DFT results

1. Sr4S3Se in Pm-3m: SCAN+rVV10 calculated energy band gap 2.8 eV
2. sodium lithium zirconium selenide NaLiZrSe3 in C2/m, -0.8% isotropic strain within the (001) plane: mBJ calculated energy band gap 1.6 eV
3. cesium rubidium lead fluoride CsRbPb2F6 in Pm: PBEsol calculated energy band gap 3.9 eV
4. zircon-type scandium orthovanadate in I4_1/amd: HSE06 calculated energy band gap 4.2 eV; vs measured: optical gap 3.49 eV (77 K, lowest band of the luminescence excitation spectrum)
5. La2Rh6BC in Fm-3m: MS1 calculated energy band gap 0.0 eV
6. Bi4O7 in P-1, -2% biaxial strain in the (001) plane: GW (G0W0@r2SCAN) calculated energy band gap 2.3 eV; vs measured: unstrained Bi4O7 (P-1): band gap 1.82 eV (powder, UV-vis diffuse reflectance)
7. manganese mercury sulfide MnHgS2 in Pmc2_1: HSE06 (remark: not the ground state) calculated energy band gap 1.1 eV
8. Nb4ZnGeC2 in P-6m2, same cell size and shape as Nb4AlGeC2: r2SCAN calculated energy band gap 0.0 eV
9. HfTiWPd intermetallic in P4mm, same cell size and shape as HfTiNbPd: PBEsol+DMFT calculated energy band gap 0.0 eV
10. wurtzite GaN in P63mc: WC calculated energy band gap 2.0 eV; vs measured: band gap 3.39 eV (2H, 300 K)
11. Ag4HfTe3S in Cm: DD-RSH-CAM calculated energy band gap 2.2 eV
12. Na2SrSbF in P4/mmm: r2SCANh calculated energy band gap 1.8 eV
13. dicobalt nitride in Pnnm, +1.6% isotropic strain within the (001) plane: LDA (VWN) calculated energy band gap 0.0 eV
14. Be2Cd2STe3 in Pmm2: PBEsol calculated energy band gap 1.1 eV
15. ordered SnSe0.5Te0.5 in Pmm2: optPBE-vdW calculated energy band gap 0.0 eV
16. A15 V3Pt, +1.5% strain along [110], no Poisson relaxation: HISS calculated energy band gap 0.0 eV; vs measured: unstrained V3Pt (Pm-3n): band gap 0 eV (a metal, no gap)
17. niobium cadmium iodide NbCdI4 in C2/m, same cell size and shape as VCdI4: HSE06+D3(BJ) calculated energy band gap 0.0 eV
18. Ge2As2Te5 in P-3m1, -0.8% biaxial strain in the (10-10) plane: HSE06 calculated energy band gap 0.4 eV
19. ScBiO2I2 in P4mm, on the lattice of YBiO2I2: DD-r2SCANH calculated energy band gap 3.0 eV
20. tellurobismuthite (dibismuth tritelluride), -3% [11-20] uniaxial strain: RS-DDH calculated energy band gap 0.7 eV; vs measured: unstrained Bi2Te3 (R-3m): optical gap 0.2 eV (infrared transmission and reflection)
21. ZrPtPdIn intermetallic in F-43m: HSE06 calculated energy band gap 0.0 eV
22. AlB3P2As2 in Cmm2, same cell size and shape as AlB3P2Sb2: r2SCAN calculated energy band gap 1.0 eV
23. calcium zirconium nitride CaZrN2 in P4/nmm: PBEsol calculated energy band gap 1.4 eV
24. cadmium germanium diphosphide chalcopyrite, -1.5% [001] uniaxial strain: MGGAC calculated energy band gap 1.9 eV; vs measured: unstrained CdGeP2 (chalcopyrite, I-42d): band gap 1.72 eV (298 K, direct)
25. AlCoCuNi intermetallic in Pmmm: PBEsol+SOC calculated energy band gap 0.0 eV
26. AlIn3S4Se2 in Cm: optB88-vdW calculated energy band gap 1.5 eV
27. TeSeO6 in R32, m/n superlattice, m = 2, n = 2: HSEsol calculated energy band gap 2.4 eV
28. WCuAl2 intermetallic in P4/mmm: HSE06 calculated energy band gap 0.0 eV
29. sodium lithium tin fluoride NaLiSnF6 in P312: GW (G0W0@r2SCAN) calculated energy band gap 10.0 eV
30. SrPt2 intermetallic in Fd-3m: HSE06 calculated energy band gap 0.0 eV; vs measured: band gap 0 eV (C15, a metal, no gap)
31. CdZn3S4 in P3m1: TASK calculated energy band gap 3.1 eV; vs measured: Cd0.25Zn0.75S (alloy, P63mc): band gap 3.2 eV (film, optical absorption)
32. Sr2TeH2 in I4/mmm: LDA calculated energy band gap 1.5 eV